{"formula": "orthorhombic lanthanum scandate", "xc": "r²SCAN", "lattice constant a [Å]": 5.805, "lattice constant b [Å]": 8.109, "lattice constant c [Å]": 5.690, "measured": "a = 5.791, b = 8.095, c = 5.68 Å (diffraction, on the paper's own axes)"}
{"formula": "rock-salt RbI", "sg": "Fm-3m", "xc": "BEEF-vdW", "lattice constant a [Å]": 7.563, "measured": "a = 7.342 Å (fcc, 298 K)"}
{"formula": "langbeinite thallium cadmium sulfate", "xc": "GGA-PBEsol", "lattice constant a [Å]": 10.394, "measured": "a = 10.374 Å (diffraction)"}
{"formula": "L21 Ni2HfSn", "xc": "HSE06+D3", "lattice constant a [Å]": 6.140, "measured": "a = 6.237 Å (AlCu2Mn type, powder)"}
{"formula": "α-niobium subcarbide", "sg": "Pnma, No. 62", "xc": "BEEF-vdW", "lattice constant a [Å]": 10.971, "lattice constant b [Å]": 3.099, "lattice constant c [Å]": 4.990}
{"formula": "löllingite-type ruthenium diarsenide", "xc": "GGA-PBEsol", "lattice constant a [Å]": 5.427, "lattice constant b [Å]": 6.166, "lattice constant c [Å]": 2.966, "measured": "a = 5.428, b = 6.183, c = 2.969 Å (diffraction, on the paper's own axes)"}
{"formula": "NbSe3 (niobium triselenide)", "sg": "P21/m, No. 11", "xc": "B3LYP", "remark": "it relaxed far from the starting structure", "lattice constant a [Å]": 14.264, "lattice constant b [Å]": 3.565, "lattice constant c [Å]": 18.329, "cell angle β [degrees]": 121.75}
{"formula": "Ba4Ru3O10", "sg": "Cmce, No. 64", "xc": "rVV10", "lattice constant a [Å]": 5.830, "lattice constant b [Å]": 13.383, "lattice constant c [Å]": 13.226, "measured": "a = 5.774 Å (single crystal, 300 K, single-crystal X-ray diffraction, on the paper's own axes)"}
{"formula": "PbCu2O2", "sg": "C2/c", "xc": "rVV10", "lattice constant a [Å]": 8.273, "lattice constant b [Å]": 8.438, "lattice constant c [Å]": 6.145, "cell angle β [degrees]": 132.66, "measured": "a = 8.223, b = 8.289, c = 6.015 Å (diffraction, on the paper's own axes)"}
{"formula": "TmZn", "sg": "Pm-3m", "xc": "HSE", "lattice constant a [Å]": 3.526, "measured": "a = 3.51 Å"}
{"formula": "InTe (indium monotelluride)", "sg": "Fm-3m, No. 225", "xc": "GGA-PBEsol", "lattice constant a [Å]": 6.160, "measured": "a = 6.18 Å (cubic rocksalt, 300 K, powder X-ray diffraction)"}
{"formula": "K2O2 (potassium peroxide)", "sg": "Cmce, No. 64", "xc": "r2SCAN+D4", "lattice constant a [Å]": 6.680, "lattice constant b [Å]": 6.941, "lattice constant c [Å]": 6.428, "measured": "a = 6.736, b = 7.001, c = 6.479 Å (diffraction, on the paper's own axes)"}